First-principles data

K8Ag2WS8 in C2 / DFT-HSE06 / calculated band gap 1.97 eV
W3OsC2 in P-6m2 / DFT-r2SCAN / calculated band gap 0.00 eV
GdO₆Sc₃ in R3̄m / DFT-r2SCAN / calculated band gap 3.67 eV
F₆GePb in R3̄ / DFT-r2SCAN / calculated band gap 5.85 eV
Na5SnP3 in P21/c / DFT-HSE06 / calculated band gap 1.75 eV
NaMgAlIrO6 in R3 / r2SCAN+rVV10 / calculated band gap 0.15 eV
Bi₆IrO₁₂ in R3̄ / DFT-HSE06 / calculated band gap 1.48 eV
MgNb₂O₆ in P3 / DFT-HSE06 / calculated band gap 4.57 eV [observed: MgNb2O6 (Pbcn): optical gap 4.2 eV (single crystal, 15 K, optical absorption edge)]
GaO₃Tl in P6₃/mmc / DFT-HSE06 / calculated band gap 1.75 eV
AlIrO₃ in R3m / DFT-r2SCAN / calculated band gap 2.54 eV
Ba₂GaGe₂K₂ in P3̄m1 / DFT-r2SCAN / calculated band gap 0.00 eV
CrO₄Ti in Cc / DFT-HSE06 / calculated band gap 1.76 eV
Fr2HgO2 in R-3m / DFT-HSE06 / calculated band gap 3.10 eV
B₂O₂S in I4₁ / DFT-HSE06 / calculated band gap 5.87 eV
BCCeCsO₆ in Cc / r2SCAN+rVV10 / calculated band gap 1.63 eV
Fe₂O₄Ti in C2/m / DFT-HSE06 / calculated band gap 2.38 eV [observed: Fe2O4Ti (Fd-3m): band gap 2.12 eV]
CsMgAlF6 in Imma / DFT-HSE06 / calculated band gap 9.34 eV
Be₂N₂Zn in R3̄m / DFT-HSE06 / calculated band gap 1.72 eV
Fe₃IrO₆ in R3̄ / DFT-r2SCAN / calculated band gap 0.73 eV
Ge₇P₁₆Sn in Pm / GW (G0W0@r2SCAN) / calculated band gap 1.92 eV
Fe₂Se₃ in R3̄c / DFT-HSE06 / calculated band gap 0.90 eV
Cs2Ba2OTe2 in I4/mmm / GW (G0W0@HSE06) / calculated band gap 4.49 eV
KMoNbO₆ in P4₁ / DFT-HSE06 / calculated band gap 4.11 eV
O₃RhSr in Pnma / DFT-r2SCAN / calculated band gap 0.00 eV
O₅Sr₂Y₂ in Pnma / DFT-r2SCAN / calculated band gap 3.50 eV
Ca₃CrO₄ in Pmmm / DFT-HSE06 / calculated band gap 2.52 eV
In₂Se₅Zn₂ in I4̄ / r2SCAN+rVV10 / calculated band gap 1.46 eV
Al₂O₅W in P4/mmm / DFT-r2SCAN / calculated band gap 1.88 eV
Ca₄HfSi₄O₁₄·5H₂O in P1 / DFT-HSE06 / calculated band gap 5.85 eV
BiCoO₆Y in P1̄ / r2SCAN+U+rVV10 / calculated band gap 1.22 eV
CrN₄Si₂ in Fd3̄m / DFT-HSE06 / calculated band gap 2.27 eV
Ba₂HfO₆Pd in Fm3̄m / DFT-HSE06 / calculated band gap 2.90 eV